## Co2Pd2Ni5 [C2/m]
EAM (force field) results
cell volume per atom: 12.0 A^3/atom

## Co4Ni3 [#176]
r²SCAN results
cell volume per atom: 10.6 A^3/atom

## Zr2Si [#189]
HSE results
cell volume per atom: 19.6 A^3/atom
observed: Zr2Si (I4/mcm): volume 19.39 Å³/atom (diffraction)

## CsNiI3 [#194]
r2SCAN+rVV10 results
remark: not the ground state
cell volume per atom: 36.9 A^3/atom
observed: volume 36.41 Å³/atom (100 K, diffraction)

## Cd2Hg2ZnSe4S [#8]
r²SCAN results
cell volume per atom: 27.1 A^3/atom

## VSnO4 [#109]
PET-OMat-S (machine-learned potential) results
cell volume per atom: 11.4 A^3/atom

## Mo3Co5 [#65]
GGA-PBEsol results
cell volume per atom: 11.9 A^3/atom

## Nb4NiPt [P4mm]
HISS results
cell volume per atom: 16.1 A^3/atom

## YAuSi [#62]
SevenNet-0 (machine-learned potential) results
cell volume per atom: 20.2 A^3/atom
observed: YAuSi (P63mc): volume 20.03 Å³/atom (diffraction)

## CuSnSb2 [#122]
r2SCAN+SOC results
cell volume per atom: 29.5 A^3/atom

## Cu3NiSe4 [P-43m]
HSE results
cell volume per atom: 22.1 A^3/atom

## CdZnTe2 [#26]
HSE results
cell volume per atom: 32.0 A^3/atom

## BaGaAlSe4 [#125]
SCAN+rVV10 results
cell volume per atom: 28.7 A^3/atom

## AgCd2InSe4 [#42]
r²SCAN results
cell volume per atom: 28.5 A^3/atom

## InNbO4 [#15]
MACE-MPA-0 (machine-learned potential) results
cell volume per atom: 12.3 A^3/atom
observed: InNbO4 (P2/c): volume 11.96 Å³/atom (diffraction)

## CaCoC [#129]
SevenNet-0 (machine-learned potential) results
cell volume per atom: 16.4 A^3/atom

## YCuSTe [P21/c]
HSE results
cell volume per atom: 21.6 A^3/atom

## BaScAuSe3 [#11]
PET-MAD-S 1.6 (machine-learned potential) results
cell volume per atom: 26.0 A^3/atom

## Be2HgZnTeSe3 [#8]
r²SCAN results
cell volume per atom: 22.9 A^3/atom

## Sr6N2BiSb [Fm-3m]
DFT-LDA results
cell volume per atom: 26.4 A^3/atom

## InGa3P2As2 [#8]
MACE-MPA-0+D3(BJ) (machine-learned potential) results
cell volume per atom: 23.0 A^3/atom

## hexagonal VB2
SevenNet-0 (machine-learned potential) results
cell volume per atom: 7.9 A^3/atom
observed: volume 7.93 Å³/atom (295 K, diffraction)

## Zr3Ni4Si3Ge [#44]
MACE-MPA-0 (machine-learned potential) results
cell volume per atom: 14.6 A^3/atom

## Fe2Rh8Zn2SnPb3 [#139]
MACE-MPA-0 (machine-learned potential) results
cell volume per atom: 15.9 A^3/atom